Fe3Ni3Se8 (C2/m), -1.5% biaxial strain in the (001) plane | DFT-LDA | distance from Se to its farthest first-shell neighbor 2.459 angstrom | perpendicular strain ε$_⊥$ along the (001) normal 1.186 %
GeSi$_3$ (Pmn2$_1$, orthorhombic) | DFT-LDA | directional harmonic mean hole mass ⟨1/m$_h$*⟩⁻¹ 0.187 m₀
lead tin titanium oxide Pb$_2$SnTiO$_6$ (P2$_1$/c, monoclinic), +1.5% biaxial strain in the (001) plane | DFT-LDA | computed direct gap E$_g$,dir 1.506 eV
Ni-Pt compound NiPt (R$\bar{3}$m, rhombohedral), on the lattice of NiCu | DFT (r2SCAN) | electronic DOS in a window of about ±0.2 eV centered on the Fermi energy 0.653 states/eV per atom | average v$_F$ 5.825 10⁵ m/s | spin polarisation near the Fermi level -54.74 % | max. atomic spin moment m$_s$ 0.756 μ_B [measured: unstrained Ni0.5Pt0.5 (alloy, Fm-3m): ordered moment 0.28 μB (for Ni, magnetic diffuse neutron scattering)]